Calculations on L12 PdCu3 (Pm-3m) with MACE-MPA-0 (machine-learned potential) (remark: without LO-TO splitting) yield a highest phonon wavenumber at q = 0 (without LO–TO splitting) of 226 1/cm.
Calculations on orthorhombic ZrSi (Cmmm) with PBE yield a density of states within about 0.2 eV of the Fermi energy of 0.475 states/eV per atom and a mean carrier speed at the Fermi energy of 4.307 10⁵ m/s.
With PBE+U, we obtain for pyrochlore Dy2Mn2O7 an a-axis lattice constant of 10.03 Å. Measurements on it find a = 9.929 Å.
Calculations on tetragonal CuIn4 (I4/mmm) with PBE yield an enthalpy of formation of 0.06 eV per atom.
Calculations on rhombohedral Pt3NiAl4 (R3) (+1% biaxial strain in the (0001) plane) with LDA yield a volume of 13.8 Å³/atom.
With RPBE+D3, we obtain for hexagonal Cs6AuCuO2 (P-6m2) (remark: doubtful: it includes the strain energy of another functional's geometry) an enthalpy of formation of -0.50 eV per atom.
Calculations on HfTa2O6 (P-3m1) with optB86b-vdW+U yield a density of states within about 0.2 eV of the Fermi energy of 0.280 states/eV per atom.
With r²SCAN, we obtain for ScGaAl2P4 (P4/mmm) a density of states within about 0.2 eV of the Fermi energy of 0.251 states/eV per atom.
With PET-OMat-S (machine-learned potential), we obtain for hexagonal Ti2NBr (P-6m2) (-1% biaxial strain in the (0001) plane) a lowest zone-center optical phonon frequency (negative if imaginary) of 177.3 1/cm.
Calculations on a sheet of WSeTe (+2.4% biaxial strain in its plane) with GLLB-SC yield a calculated min. direct gap of 1.444 eV.
With PBEsol, we obtain for trigonal CdHgTe2 (P3m1) (+0.5% uniaxial strain along [11-20]) a lowest zone-center optical phonon frequency (negative if imaginary) of 22.21 1/cm.
Calculations on hexagonal Ni6BSi2 (P-62m) with PBE yield a volume of 10.3 Å³/atom. As measured, Ni6BSi2 (P-62m) has a volume of 10.38 Å³/atom (diffraction).
With LDA, we obtain for tetragonal Sr3Ru2SnO9 (P4/mmm) a density of states within about 0.4 eV of the Fermi energy of 0.632 states/eV per atom and a maximum spin magnetic moment on a single atom of 0.000 μ_B.
With r²SCAN, we obtain for tetragonal In2ScAlN4 (I-4) a volume of 13.9 Å³/atom.
With PBEsol, we obtain for orthorhombic Fe3Co3Pt2 (Pmmm) (+2.25% uniaxial strain along [100]) an a-axis lattice constant of 3.692 Å, a cell parameter along the b axis of 3.611 Å, a cell parameter along the c axis of 7.285 Å, a calculated density of 12.56 g/cm³, a mean nearest-neighbour distance of 2.547 Å and a shortest bond length from Pt to its first coordination sphere of 2.553 Å.
With SevenNet-l3i5 (machine-learned potential), we obtain for ZrCr3N4 (R-3m) a volume of 9.7 Å³/atom.
Calculations on PtPdGeSi (Pm) with PBE yield a volume of 16.2 Å³/atom.
With PBEsol, we obtain for lithium niobate-type TiFeO3 (+1% biaxial strain in the (0001) plane) a maximum spin magnetic moment on a single atom of 3.393 μ_B. Experimentally, unstrained TiFeO3 (R-3) has an ordered moment of 4 μB (for Fe, approximate, neutron diffraction).
Calculations on trigonal GaAlP2 (P3m1) (+1.6% uniaxial strain along [0001]) with revPBE yield a hole effective mass (harmonic mean over directions) of 0.299 m0, a strain energy E_s of 2.572 meV/atom and a tension-positive uniaxial stress of 2.393 GPa.
With PBE, we obtain for rutile-type RuO2 a lowest zone-center optical phonon frequency (negative if imaginary) of 181.7 1/cm.
Calculations on a 2D slab of TiOCl (-2.4% biaxial strain in its plane) with PBE yield a density of states within about 0.2 eV of the Fermi energy of 0.474 states/eV per atom.
Calculations on hexagonal Ti2MoAlC2 (P63mc) (at 2.5 GPa) with RPBE yield a volume of 12.5 Å³/atom.
With SevenNet-l3i5 (machine-learned potential), we obtain for triclinic Al2SnO5 (P-1) (-0.8% biaxial strain in the (001) plane) a strain energy E_s of 0.944 meV/atom and a ⟨σ_∥⟩ (tension positive) of -1.737 GPa.
With PBEsol, we obtain for tetragonal Ga5P2As2Sb (I-4m2) (+1.2% biaxial strain in the (001) plane) a strain perpendicular to the (001) plane of -1.107 %.
Calculations on SnSi5Ge6 (Cm) with SevenNet-l3i5 (machine-learned potential) yield a Voigt–Reuss–Hill shear modulus of 33.39 GPa, a Hill-averaged Young's modulus of 86.41 GPa, a Poisson's ratio ν_H in the Hill approximation of 0.294, a calculated Vickers hardness (empirical relation) of 5.042 GPa, a longitudinal sound velocity v_l (polycrystalline) of 5.226 km/s and a polycrystalline shear wave velocity of 2.824 km/s.
With PBE, we obtain for tetragonal ZrGeO4 (P-4m2) a calculated bandgap energy of 0.96 eV.
Calculations on tetragonal Fe3CoPtNi (P4mm) with MACE-MPA-0 (machine-learned potential) yield a bulk modulus of 183 GPa.
Calculations on trigonal In3GaTeSe3 (P3m1) (+2% uniaxial strain along [11-20]) with PBE+D3(BJ) yield a strain averaged over the two transverse directions of -0.574 %.
Calculations on TlCl (Cmcm) (+1% biaxial strain in the (100) plane) with PET-OMat-S (machine-learned potential) yield a strain energy E_s of 0.405 meV/atom and a ⟨σ_∥⟩ (tension positive) of 0.180 GPa.
Calculations on monoclinic HfNb5 (P2/m) with PBE yield a volume of 18.8 Å³/atom.
Calculations on rhombohedral AlCu (R-3m) (+2.4% uniaxial strain along [0001]) with EAM (force field) (remark: without LO-TO splitting) yield a highest phonon wavenumber at q = 0 (without LO–TO splitting) of 298 1/cm.
Calculations on trigonal CdMn2Te3 (P3m1) (-1% uniaxial strain along [0001]) with PBE yield a magnetic moment per atom of 0.00 μB per atom.